Calculated properties

At the SCAN level, rhombohedral Li$_2$MgMnPd$_4$ in R$\bar{3}$m shows an electronic density of states near the Fermi level (within about 0.2 eV) of 0.211 states/eV per atom, a degree of spin polarisation around E$_F$ of -0.71 % and a maximum local spin moment of 4.129 μ_B.

At the DFT-PBEsol level, orthorhombic TiNbO$_4$ in Cmmm (+4.5% shear strain between [001] and [010]) shows an electronic density of states near the Fermi level (within about 0.2 eV) of 0.569 states/eV per atom, a total energy per atom referenced to zero strain of 6.867 meV atom⁻¹ and a τ of 4.440 GPa.

According to DFT-PBE, rhombohedral InGaNAs in R3m (-3% biaxial strain in the (0001) plane, other dimensions held) has an electronic density of states near the Fermi level (within about 0.2 eV) of 0.112 states/eV per atom, a total energy per atom referenced to zero strain of 23.64 meV atom⁻¹ and a mean in-plane normal stress in the tension-positive convention of -6.761 GPa.

At the DFT-HSE06 level, β-GeTe (remark: doubtful: the step to a band edge, which was taken from another method's bands, may not hold here) shows a calculated bandgap of 0.6 eV. Experimentally, GeTe (amorphous) has an optical gap of 0.7 eV (298 K, Tauc gap).

At the MACE-MPA-0 (machine-learned potential) level, trigonal RuCoNiSi$_6$ in P3m1 shows a minimum optical phonon frequency ω$_{min}$ at the Γ point (imaginary modes negative) of 71.99 1/cm.

At the PET-OMat-S (machine-learned potential) level, triclinic Ag$_2$CdHgAs$_2$S$_6$ in P1 shows an average volume per atom of 24 Å³ per atom.

According to DFT-r2SCAN, Ga2NAs in P3m1 has an average volume per atom of 17 Å³ per atom.

At the DFT-r2SCAN level, tetragonal SrSnPb$_2$ in P4/mmm (at 1.5 GPa) shows an average volume per atom of 29 Å³ per atom.

At the SevenNet-l3i5 (machine-learned potential) level, monoclinic Sc$_7$Cl$_{10}$ in C2/m (-1.5% biaxial strain in the (001) plane, other dimensions held) shows a total energy per atom referenced to zero strain of 1.729 meV atom⁻¹ and a mean in-plane normal stress in the tension-positive convention of -0.718 GPa.

At the DFT-r2SCAN level, monoclinic HfNbCN in P2$_1$/m shows an electronic density of states near the Fermi level (within about 0.4 eV) of 0.318 states/eV per atom and an energy relative to the R3m ordering of -8.625 meV atom⁻¹.

According to PET-OMAD-S (machine-learned potential), In7PAs3Sb3 in Imm2 (-1% biaxial strain in the (001) plane) has a total energy per atom referenced to zero strain of 1.169 meV atom⁻¹ and a mean in-plane normal stress in the tension-positive convention of -0.620 GPa.

At the DFT-r2SCAN level, alabandite (MnS) (remark: not the ground state) shows an average volume per atom of 18 Å³ per atom. Experimentally, it has a volume of 17.82 Å³/atom (diffraction).

According to PBE+D3(BJ), monoclinic HfPtSe$_4$ in P2/m has a ΔE$_f$ of -0.8 eV atom⁻¹.

At the HSEsol level, tetragonal Ba$_2$HgFeS$_4$ in P4/mmm (+1% biaxial strain in the (110) plane, other dimensions held) shows a calculated bandgap of 0.0 eV.

At the DFT-PBE level, Ge2Sn3O10 in Cmmm shows a calculated density of 6.421 g/cm3, a nearest-neighbor distance averaged over all atoms of 1.963 Å, an a of 6.619 Å, a b lattice parameter of 6.662 Å, a c lattice constant of 15.52 Å and an average Ge-site bond length (6 nearest neighbors) of 1.939 Å.

According to DFT-r2SCAN, trigonal Cu$_2$CdGeO$_4$ in P$\bar{3}$m1 (remark: doubtful: it includes the strain energy of another functional's geometry) has a ΔE$_f$ of -0.8 eV atom⁻¹.

According to rSCAN, LiLaSb2 in P4/nmm (-2.25% biaxial strain in the (001) plane) (remark: doubtful) has an electronic density of states near the Fermi level (within about 0.2 eV) of 0.110 states/eV per atom.

At the DFT (LDA) level, BeSeO4 in I-4 (remark: doubtful) shows a hole effective mass m$_h$* harmonically averaged over directions of 2.673 m₀.

At the RPBE level, CdHgSSe in P3m1 shows an average volume per atom of 30 Å³ per atom.

At the rSCAN level, ZrSn2S4Se2 in P3m1 shows a calculated minimum direct energy gap of 1.420 eV.

At the DFT-r2SCAN level, monoclinic GeCSi$_{10}$ in Cm (+1.12% shear strain between [010] and [001]) shows a total energy per atom referenced to zero strain of 0.417 meV atom⁻¹ and a τ of 0.643 GPa.

At the DFT-PBE level, MnP-type FeP in Pnma (+2.25% shear strain between [010] and [001]) (remark: doubtful) shows an electronic density of states near the Fermi level (within about 0.2 eV) of 0.218 states/eV per atom.

According to GFN1-xTB (tight binding), trigonal TiO$_2$ in P3$_2$21 has an average volume per atom of 17 Å³ per atom. Measurements on TiO2 (P42/mnm) find a volume of 10.39 Å³/atom (300 K, diffraction).

At the DFT-PBE level, CeAu4Si2 in Cmmm (biaxial ε∥ = -3%, (100) plane) (remark: doubtful) shows an electronic density of states near the Fermi level (within about 0.2 eV) of 1.159 states/eV per atom, a degree of spin polarisation around E$_F$ of 62.84 % and a total energy per atom referenced to zero strain of 21.22 meV atom⁻¹.